1. Fr2GeO3 (space group C2/m): r2SCAN meta-GGA ΔH<sub>f</sub> -1.82 eV atom⁻¹
2. LiSe (space group C2/m): r2SCAN+D4 calculated minimum direct band gap 0.74 eV
3. BaSr<sub>2</sub>O<sub>2</sub>(O<sub>2</sub>) (space group I4/mmm): G0W0 from r2SCAN (with r2SCAN's spin-orbit coupling added) calculated G0W0+SOC direct band gap 4.24 eV, smallest vertical gap minus band gap by single-shot GW including spin-orbit effects 0.00 eV
4. (NO)(PF<sub>6</sub>) (space group P2<sub>1</sub>): r2SCAN+rVV10 calculated density 2.77 g/cm³, energy relative to competing phases -42 meV/atom, E<sub>coh</sub> per atom 3.97 eV atom⁻¹
5. Li<sub>3</sub>MgHf<sub>12</sub>N<sub>16</sub> (space group Im-3m): r2SCAN meta-GGA bulk modulus B 257 GPa
6. KFeS<sub>2</sub>(111) surface (space group C2/c): r2SCAN meta-GGA specific surface energy 0.39 J m⁻²
7. B3ON2F (space group Pmmn): HSE06 hybrid DFT calculated minimum direct band gap 6.51 eV
8. Ti<sub>3</sub>GeN (space group Cmcm): DFT (PBEsol) electrical resistivity at 300 K 25.5 uOhm cm
9. K<sub>2</sub>TiMoN<sub>4</sub> (space group Pca2<sub>1</sub>): HSE06 hybrid DFT calculated minimum direct band gap 2.70 eV, calculated density 3.36 g/cm³, energy relative to competing phases -14 meV/atom
10. Ta<sub>4</sub>Nb<sub>2</sub>C<sub>5</sub> (space group R-3m): r2SCAN meta-GGA Fermi velocity (RMS average) 5.79 10⁵ m/s, a-axis plasma frequency 4.76 eV, b-axis plasma frequency 4.76 eV, intraband plasma frequency for c-axis polarisation 3.06 eV
11. MoO<sub>3</sub> (space group Ama2): HSE06 hybrid DFT calculated minimum direct band gap 4.52 eV [measured: MoO3 (orthorhombic alpha-MoO3, Pnma): smallest direct gap = 3.2 eV (nanostructure, diffuse reflectance spectroscopy)]
12. BiSbAs<sub>2</sub> (space group Pm): r2SCAN+rVV10 net magnetization 0.00 μB per atom
13. Pb15Ti16SnO48 (space group P4mm): r2SCAN meta-GGA net magnetization 0.00 μB per atom
14. BaMoO<sub>4</sub> (space group I4<sub>1</sub>/amd): HSE06 hybrid DFT calculated minimum direct band gap 5.45 eV [measured: BaMoO4 (scheelite, I41/a): optical gap = 4.47 eV (powder, ball-milled 30 min at 850 rpm, crystallite size 27 nm, UV-Vis absorption)]
15. Mn<sub>2</sub>Ga<sub>3</sub>CrO<sub>8</sub> (space group R-3m): r2SCAN+U maximum phonon frequency ω<sub>max</sub> at the Gamma point (no NAC) 695 1/cm, relative contribution of the strongest band to the total infrared intensity 17 %, integrated intensity of the strongest infrared band 1501 km/mol per formula unit, volume-normalized sum of all IR mode intensities 58.25 km/mol per Å³
16. calcite LuBO3 (space group R-3c), temperature: 300: Boltzmann equation in r2SCAN Tr(κ<sub>L</sub>)/3 (r2SCAN, T = 300 K) 8.9 W/mK, smallest principal value of the lattice thermal conductivity tensor at 300 K from the Boltzmann transport equation with r²SCAN 8.60 W/mK, anisotropy factor κ<sub>lat</sub>(max)/κ<sub>lat</sub>(min) at T = 300 K from the BTE with the r2SCAN meta-GGA 1.09, ⟨Γ/ω⟩ (phonon BTE, r2SCAN, 300 K) 1.65 %, relative coherence contribution to the lattice thermal conductivity at 300 K (BTE, r2SCAN) 2.55 %